First-principles data

formula  symmetry  system  measured  method  remark  result
Pb3MnV2O9  Cmcm  -  -  PBE+U  -  V/N 13.8 A^3/atom
ordered Sr0.5Ca0.5Zr0.5Ti0.5O3  P-42c  -1% uniaxial strain along [001]  -  DFT (LDA)  -  mean transverse normal strain 0.301 %
BC2As  Pmm2  -1% biaxial strain in the (100) plane  -  DFT-r2SCAN  -  N(E) within ~0.2 eV of E_F 0.007 states/eV per atom
SnGeSi4  Imm2  -0.75% biaxial strain in the (001) plane  -  HSE06@PBE  doubtful: the step to a band edge, which was taken from another method's bands, may not hold here  computed direct band gap 0.936 eV
Pt2Si3C3Sn2  P3m1  +1.2% biaxial strain in the (11-20) plane  -  optB86b-vdW  -  N(E) within ~0.2 eV of E_F 0.301 states/eV per atom
Ti3Ir3GeSi2  P-6  -  -  revPBE  -  N(E) within ~0.2 eV of E_F 0.725 states/eV per atom
MgHF  F-43m  -  -  DFT-PBEsol  without LO-TO splitting  highest-frequency Γ mode without LO–TO splitting 1012 cm⁻¹
ordered W0.5Mo0.5Se2  -  freestanding sheet, +1.5% uniaxial strain in its plane, at right angles to a shortest lattice vector  -  HSE06@PBE  -  computed energy gap 2.06 eV
CrFe3O6  R3  +1% biaxial strain in the (0001) plane  -  DFT-PBEsol  -  total magnetic moment per atom 0.20 μ_B/atom
HfVO4  Cmmm  +3% biaxial strain in the (001) plane, other dimensions held  -  AM05  -  N(E) within ~0.2 eV of E_F 0.650 states/eV per atom; near-E_F spin polarization 100 %; largest atomic spin magnetic moment 1.026 μ_B
GaAlAs2  P-4m2  on the lattice of GaAlP2  -  DFT-PBE  -  computed direct band gap 1.595 eV
AuCu3Sn4  C2  -  -  PET-MAD-S 1.6 (machine-learned potential)  -  bulk modulus B_0 84 GPa
ZrVWC2  R3m  -1.2% biaxial strain in the (0001) plane  -  vdW-DF-cx  -  computed energy gap 0.00 eV
η2-AlCu  C2/m  -  -  DFT-r2SCAN  -  distance from aluminum to the closest atom in its first coordination shell 2.380 angstrom; distance from aluminum to the furthest atom in its first coordination sphere 3.051 angstrom
ordered Ga0.625Al0.375P0.5As0.5  R3m  +1% biaxial strain in the (10-10) plane  -  MACE-MPA-0 (machine-learned potential)  -  elastic strain energy 2.011 meV per atom; average in-plane normal stress (+ tensile, − compressive) 1.440 GPa
MoTeO6  Pmn21  -  -  rev-vdW-DF2  -  V/N 12.2 A^3/atom
TaCr4C5  R-3m  no spin  -  DFT-PBEsol  -  V/N 8.8 A^3/atom
ordered Sn0.5Si0.5C  I-42d  -  -  PBE+D3(BJ)  -  heat of formation 0.23 eV atom⁻¹
CdSn5S6  Pm  -  -  DFT (LDA)  -  computed energy gap 0.55 eV
rock-salt PbTe  Fm-3m  -  volume 33.90 Å³/atom (diffraction)  DFT (LDA)  -  V/N 32.1 A^3/atom
Cu2Ga2S3Se  C2  -  -  PET-OMat-S (machine-learned potential)  -  heat of formation -0.55 eV atom⁻¹
ordered Ge0.125Si0.875C  P3m1  -  -  GFN1-xTB (tight binding)  -  computed direct band gap 3.053 eV
NbSn3Se8  P-6m2  -1.2% uniaxial strain along [11-20]  -  PBE+D3(BJ)  -  computed energy gap 0.00 eV
lithium orthoantimonate  Pmn21  -  -  RPBE  -  heat of formation -1.66 eV atom⁻¹